Simulation summary

r2SCAN predicts that Fe2GeO5 in Cmc2_1 has a net magnetization of 0.00 μB/atom.
PBE gives Ir3Ni3Cd8 in C2/m (+0.8% biaxial strain in the (010) plane) a length of lattice vector a of 9.536 Å, a length of lattice vector b of 4.302 Å, a c of 12.90 Å, a mass density of 10.93 g cm⁻³, a ⟨d_NN⟩ of 2.676 Å and a shortest Ni nearest-neighbour distance of 2.541 Å.
PBEsol predicts that Li2SbNbO6 in R-3 has a heat of formation of -2.16 eV per atom.
PBE+D3(BJ) predicts that Pt2SSe3 in P2/m has an atomic volume of 19.2 Å³ per atom.
r2SCAN predicts that Mg2Cd3Te5 in R3m (-2% uniaxial strain along [0001]) has a hole conductivity effective mass (directional harmonic mean) of 0.358 m_0, an elastic strain energy of 2.280 meV/atom and a uniaxial tensile stress (negative in compression) of -0.989 GPa.
PET-OMat-S (machine-learned potential) predicts that InGa2Sb2As in P3m1 has an atomic volume of 30.1 Å³ per atom.
PBEsol predicts that SnSiO4 in P2 has a shortest Si nearest-neighbour distance of 1.622 Å and a largest Si–ligand distance in the first coordination shell of 1.648 Å.
PBEsol gives CdV2O6 in C2/m a calculated lowest direct band-gap energy E_dir of 2.494 eV.
PBEsol gives GaBNP in P3m1 a calculated VBM–CBM gap of 0.44 eV.
WC gives PbSrTi2O6 in P4mm (-3% uniaxial strain along [110]) an atomic volume of 12.0 Å³ per atom.
PET-OMAD-S (machine-learned potential) gives hcp Cu in P6_3/mmc (at 9 GPa) an atomic volume of 10.8 Å³ per atom. Experiment gives Cu (Fm-3m) at ambient pressure a volume of 11.79 Å³/atom (293 K, diffraction).
PBEsol predicts that Rb4CrS4 in P-43m has a heat of formation of -0.95 eV per atom.
PBE gives In2Al2P3Sb in Cmm2 an atomic volume of 25.8 Å³ per atom.
MACE-MPA-0 (machine-learned potential) gives K2TaNbS6 in P4/m (at 6 GPa) an atomic volume of 21.3 Å³ per atom.
AM05 gives KCoO4 in I4_1/a (remark: doubtful) a hole conductivity effective mass (directional harmonic mean) of 5.591 m_0.
LDA gives ZrSnS3Se in P3m1 (at 1.5 GPa) a calculated lowest direct band-gap energy E_dir of 1.172 eV.
SevenNet-l3i5 (machine-learned potential) gives WPbSi2O8 in Pmmm an atomic volume of 10.9 Å³ per atom.
PBE gives AlRuO3 in Pm-3m (remark: not the ground state; doubtful) a net magnetization of 0.96 μB/atom.
vdW-DF-cx gives Ag2AuSn in P3m1 (+1% biaxial strain in the (0001) plane) a ⟨v_F⟩ of 11.09 10⁵ m/s, an elastic strain energy of 1.538 meV/atom and an average in-plane stress (tensile positive) of 1.047 GPa.
PBE predicts that AuCu5I6 in P3m1 has a hole conductivity effective mass (directional harmonic mean) of 0.538 m_0.
LDA gives CaLi2 in Imma an electronic density of states near the Fermi level (within about 0.2 eV) of 0.698 states/eV per atom.
WC predicts that LiCuH2 in P4/mmm has an electronic density of states near the Fermi level (within about 0.2 eV) of 0.121 states/eV per atom.
PBE predicts that Ga3PAs2 in Cm (+2% uniaxial strain along [010]) has a lowest optical phonon frequency at Γ (imaginary shown as negative) of 64.71 cm⁻¹.
HSE06 gives HgS in P6_3mc a calculated VBM–CBM gap of 0.37 eV. In the lab, HgS (cinnabar (alpha), P3121) shows a band gap of 2.1 eV (direct).